{"formula": "B-Nb2O5", "sg": "C2/c", "case": "+0.8% uniaxial strain along [010]", "xc": "HSE06+D3(BJ)", "computed lowest direct bandgap [eV]": 4.197, "experimental value": "unstrained Nb2O5 (orthorhombic, Pbam): band gap 3.5 eV"}
{"formula": "Bi3SbSe3Te3", "case": "two-dimensional (2D) nanosheet", "xc": "r2SCAN meta-GGA", "computed lowest direct bandgap [eV]": 1.038}
{"formula": "P-AuBr", "case": "uniaxially strained by -2% along [100]", "xc": "HSE06@PBE", "computed lowest direct bandgap [eV]": 2.383}
{"formula": "Hf5S7Se3", "sg": "P3m1", "xc": "BLYP", "remark": "doubtful: the gap is so narrow that the bands may be crossed or inverted", "computed lowest direct bandgap [eV]": 0.891}
{"formula": "Mg4Sb2O", "sg": "I4/mmm", "xc": "DFT (PBEsol)", "computed lowest direct bandgap [eV]": 0.822}
{"formula": "WSiGe", "sg": "P3212", "case": "+0.75% uniaxial strain along [0001]", "xc": "PBE0", "computed lowest direct bandgap [eV]": 1.599}
{"formula": "InAlN2", "sg": "P3m1", "case": "strained +3.6% in shear between [1-100] and [0001]", "xc": "HSE06@PBE", "computed lowest direct bandgap [eV]": 1.223, "experimental value": "Al0.5In0.5N (alloy, wurtzite, P63mc): optical gap 2.56 eV (film, sputtered on sapphire, degenerate n-type 10^20-10^21 cm-3, Burstein-Moss shifted)"}
{"formula": "CaMgAsI", "sg": "Pmm2", "xc": "TASK", "computed lowest direct bandgap [eV]": 3.061}
{"formula": "WMoS3Se", "sg": "P3m1", "case": "-2.4% uniaxial strain along [0001]", "xc": "DFT (PBE)", "computed lowest direct bandgap [eV]": 1.297}
{"formula": "MoSTe", "sg": "R3m", "xc": "HSE06@PBE", "computed lowest direct bandgap [eV]": 1.834}
{"formula": "Rb2Te", "sg": "P6_3/mmc", "case": "under an applied pressure of 1.5 GPa", "xc": "revPBE+D3(BJ)", "computed lowest direct bandgap [eV]": 1.872}
{"formula": "AgP2BiSe6", "case": "sheet, -1.5% biaxial strain in its plane", "xc": "PW91", "computed lowest direct bandgap [eV]": 1.569}
{"formula": "Ta2O5", "sg": "Pmmn", "case": "uniaxially strained by -2.25% along [010]", "xc": "HSE06@PBE", "computed lowest direct bandgap [eV]": 4.890, "experimental value": "unstrained Ta2O5 (Amm2): band gap 4.0 eV (powder, diffuse reflectance)"}
{"formula": "InGa2AlS6", "sg": "Cm", "xc": "PBE0@PBE", "computed lowest direct bandgap [eV]": 3.008}
{"formula": "Y3Sc2AlN6", "sg": "P2/m", "xc": "HSE06 hybrid DFT", "computed lowest direct bandgap [eV]": 1.226}
{"formula": "orthorhombic GeS", "sg": "Pnma", "case": "uniaxially strained by -1% along [010]", "xc": "r2SCAN meta-GGA", "computed lowest direct bandgap [eV]": 1.351, "experimental value": "unstrained GeS (Pnma): smallest direct gap 1.6 eV (single crystal, room-temperature absorption)"}
{"formula": "ScAlO3", "sg": "R3m", "case": "uniaxially strained by +1% along [11-20]", "xc": "GLLB-SC", "computed lowest direct bandgap [eV]": 7.335}
{"formula": "AlN", "sg": "P6_3/mmc", "xc": "HSE06 hybrid DFT", "computed lowest direct bandgap [eV]": 3.774, "experimental value": "AlN (F-43m): smallest direct gap 5.93 eV (film, spectroscopic ellipsometry)"}
{"formula": "NaLiPNbS6", "sg": "R3", "xc": "r2SCAN meta-GGA", "computed lowest direct bandgap [eV]": 1.205}
{"formula": "Pb2InSbO6", "sg": "P4/mmm", "case": "at the lattice parameters of Pb2GaSbO6", "xc": "DFT (PBEsol)", "computed lowest direct bandgap [eV]": 2.027}
{"formula": "SnWO5", "sg": "Amm2", "xc": "HSE06 hybrid DFT", "computed lowest direct bandgap [eV]": 1.693}
{"formula": "ZrHfO4", "sg": "P-4m2", "xc": "GW (G₀W₀@PBEsol)", "computed lowest direct bandgap [eV]": 6.112}
{"formula": "GaAl2As3", "sg": "P3m1", "case": "+2% equibiaxial strain in (11-20), other strain components zero", "xc": "HSE06@PBE", "computed lowest direct bandgap [eV]": 1.517}
{"formula": "ZrSi2O6", "sg": "C222", "case": "(001) plane strained biaxially by +2.4%", "xc": "HSE06@PBE", "computed lowest direct bandgap [eV]": 6.982}